[DFT-PBE] CoTi (space group Pm-3m): bulk modulus = 168 GPa [lab value: bulk modulus = 154 GPa]
[DFT-PBEsol] beta-Ga2O3 (space group C2/m), -2% biaxial strain in the (100) plane: volume = 10.4 Å³ per atom [lab value: unstrained Ga2O3 (C2/m): volume = 10.44 Å³/atom (273 K, diffraction)]
[DFT-PBE] wurtzite cadmium selenide (space group P6_3mc), +1.5% isotropic strain within the (0001) plane (remark: without LO-TO splitting): highest zone-center phonon frequency = 171 cm⁻¹
[SCAN] monoclinic ordered GaP0.75As0.25 (space group Cm), uniaxial [010] strain of +1.5%: mean electron effective mass = 0.11 electron masses
[DFT-r2SCAN] GaAlN2 (space group P3m1), -1.5% biaxial strain in the (0001) plane: mean electronic relative permittivity = 4.721, long-wavelength refractive index (mean over directions) = 2.173, birefringence (extraordinary less ordinary index) = 0.050 [lab value: Al0.5Ga0.5N (alloy, P63mc): electronic permittivity = 4.4 (film, in the basal plane, infrared ellipsometry)]
[PBEsol+D3(BJ)] orthorhombic Ga2In2PAs2Sb (space group Pmm2), uniaxial [001] strain of +1.6%: energy relative to the unstrained cell = 1.071 meV/atom, uniaxial stress, positive in tension = 0.929 GPa
[SevenNet-l3i5 (machine-learned potential)] Nb2S5 (space group C2/m): lowest optical phonon at the zone centre (negative if imaginary) = 43.35 cm⁻¹
[DFT-PBE] orthorhombic CSi5 (space group Imm2): density of states within about 0.2 eV of the Fermi level = 0.064 states/eV per atom
[DFT-r2SCAN] monoclinic cuprous aluminum tetrachloride (space group P2/m), uniaxial ε_[100] = +2.4%, ε_⊥ = 0 (remark: doubtful): hole mass (harmonic mean over directions) = 5.138 m_e
[DFT (LDA)] Hf2CN (space group C2), +2.25% biaxial strain in the (001) plane: density of states within about 0.4 eV of the Fermi level = 0.242 states/eV per atom
[DFT-PBE] tetragonal Bi2NiCoCa (space group I-4m2): density of states within about 0.2 eV of the Fermi level = 0.857 states/eV per atom, spin polarisation near the Fermi level = -40.49 %, largest spin moment on one atom = 0.798 μB
[DFT (LDA)] tetragonal calcium (space group I4/mmm): density of states within about 0.2 eV of the Fermi level = 1.407 states/eV per atom, mean Fermi velocity = 2.694 10⁵ m/s
[DFT-r2SCAN] LaHf2TaO8 (space group I-4), on the lattice of LuHf2TaO8: hole mass (harmonic mean over directions) = 2.223 m_e
[DFT (LDA)] lead chloride, freestanding sheet: mean electron effective mass = 0.38 electron masses
[DFT-r2SCAN] rhombohedral ordered HfGe0.5Sn0.5 (space group R3m): lowest optical phonon at the zone centre (negative if imaginary) = 95.83 cm⁻¹
[PET-OMAD-S (machine-learned potential)] Au2Na (space group Fd-3m), +1.5% uniaxial strain along [110]: energy relative to the unstrained cell = 1.021 meV/atom, uniaxial stress, positive in tension = 1.112 GPa